Formula; Symmetry; Case; Functional; Theoretical smallest direct gap [eV]; experiment
BAl2P3; I-4m2; -; HSE06@PBE; 1.875; -
NaYS2; R-3m; -; DFT (LDA); 2.873; -
B1 strontium telluride; -; at a pressure of 2 GPa; HSE06@PBE; 3.124; SrTe (Fm-3m) at ambient pressure: smallest direct gap 3.6 eV (optical spectroscopy)
double perovskite barium magnesium tungstate; Fm-3m, no. 225; at a pressure of 2.5 GPa; DFT-r2SCAN; 3.391; -
lead titanate (PbTiO3); P4mm, no. 99; under biaxial strain of +1% in the (001) plane; r2SCAN0; 4.268; -
GaBAs2; R3m, no. 160; +3% axial strain along [0001] at fixed cross-section; DFT-HSE06; 0.929; -
SrMg2N2; P-3m1; on the lattice of CaMg2N2; MS2; 2.711; -
LuBi2O4Br; P4/mmm, no. 123; -; HSE06@PBE; 2.901; -
CaMg2Sb2; P-3m1, no. 164; +1% biaxial strain parallel to (0001), zero out-of-plane strain; DFT-HSE06; 1.861; -
BN; F-43m; -; DFT-r2SCAN; 9.580; BN (hexagonal (layered), P63/mmc): smallest direct gap 6.42 eV (film, 300 K, photocurrent excitation spectroscopy)
ScInN2; P3m1; -; DFT-HSE06; 2.535; -
B1 magnesium oxide; -; -; B3LYP; 6.941; band gap 7.6 eV
ordered AlAs0.5Sb0.5; P-4m2, no. 115; under biaxial strain of -1% in the (001) plane; HSE03; 1.235; -
xenotime yttrium phosphate; I41/amd, no. 141; -; HSE06@PBE; 8.088; optical gap 8.55 eV (powder, 7 K, exciton peak in VUV luminescence excitation spectrum)
B3 aluminum arsenide; -; under uniaxial strain of +4.5% in the [001] direction; GW (G0W0@PBE); 2.675; unstrained AlAs (F-43m): smallest direct gap 3.1 eV (300 K, at Gamma)
antifluorite sodium selenide; Fm-3m, no. 225; +3% axial strain along [001] at fixed cross-section; DFT (LDA); 1.941; -
zinc silicon nitride (ZnSiN2); R3m, no. 160; under biaxial strain of -0.75% in the (0001) plane; PBEsol+D3(BJ); 0.759; -
NiSi3P4; I-42m; -1.5% biaxial strain in the (001) plane; DFT-PBEsol; 0.525; -
NaBiSe2; R-3m, no. 166; -; DFT-HSE06; 1.884; -
antifluorite K2Se; Fm-3m; -; DFT-HSE06; 3.267; -
cubic antiperovskite Ca3PbO; -; -; DFT-HSE06; 0.392; -
Ga4P3As; R3m; -; DFT-PBEsol; 1.215; -
α-germanium; -; -; DFT-r2SCAN; 0.383; -
hexagonal lanthanum chloride; -; -4.5% biaxial strain parallel to (0001), zero out-of-plane strain; rSCAN; 4.611; unstrained LaCl3 (P63/m): band gap 7.0 eV